{"formula": "SrScInSnO6", "sg": "R3", "xc": "MACE-MPA-0 (machine-learned potential)", "formation energy [eV/atom]": -2.5}
{"formula": "Cd6 Mg1 Se1 Te6", "sg": "R3m", "xc": "LDA", "formation energy [eV/atom]": -0.5}
{"formula": "Ge7 S1 Te6", "sg": "R-3m", "xc": "r2SCAN", "formation energy [eV/atom]": 0.0}
{"formula": "Hg2 Pb1 S2 Te2 Zn1", "sg": "Pmm2", "xc": "r2SCAN", "formation energy [eV/atom]": -0.3}
{"formula": "Al1 Nb1 O6 Sn2", "sg": "Pmm2", "xc": "optB86b-vdW", "remark": "doubtful: it includes the strain energy of another functional's geometry", "formation energy [eV/atom]": -2.3}
{"formula": "Cd1 K1 P1", "sg": "P63/mmc", "xc": "PBEsol", "formation energy [eV/atom]": -0.3}
{"formula": "Al1 Ga1 Y6 Zn4", "sg": "C2/m", "xc": "SevenNet-0 (machine-learned potential)", "formation energy [eV/atom]": -0.4}
{"formula": "Hg6 S1 Se1 Te4", "sg": "P3m1", "xc": "r2SCAN", "formation energy [eV/atom]": -0.2}
{"formula": "stannite-type Cu2ZnSnSe4", "lab value": "Cu2ZnSnSe4 (I-4): formation enthalpy -392 kJ/mol (calorimetry of direct synthesis from the elements)", "xc": "r2SCAN+rVV10", "remark": "doubtful: it includes the strain energy of another functional's geometry", "formation energy [eV/atom]": -0.5}
{"formula": "ZnCd3Te4", "sg": "R3m", "xc": "LDA", "remark": "doubtful: it includes the strain energy of another functional's geometry", "formation energy [eV/atom]": -0.3}
{"formula": "Pb1 S1 Se2 Te1 Zn3", "sg": "Pm", "xc": "r2SCAN", "formation energy [eV/atom]": -0.7}
{"formula": "Mo2 W1", "sg": "Fd-3m", "xc": "r2SCAN+rVV10", "formation energy [eV/atom]": 0.5}
{"formula": "O1 Zn1", "sg": "I4/m", "lab value": "O1 Zn1 (zincite, P63mc): formation enthalpy -348.28 kJ/mol (298 K)", "xc": "r2SCAN", "formation energy [eV/atom]": -1.5}
{"formula": "Li7 Zn1", "sg": "Fm-3m", "xc": "PET-OMAD-S (machine-learned potential)", "formation energy [eV/atom]": 0.0}
{"formula": "Co1 Ru5 Ta2", "sg": "I4/mmm", "xc": "SevenNet-0 (machine-learned potential)", "formation energy [eV/atom]": -0.2}
{"formula": "FePd3Al4", "sg": "P4/mmm", "xc": "SCAN", "remark": "doubtful: it includes the strain energy of another functional's geometry", "formation energy [eV/atom]": -0.9}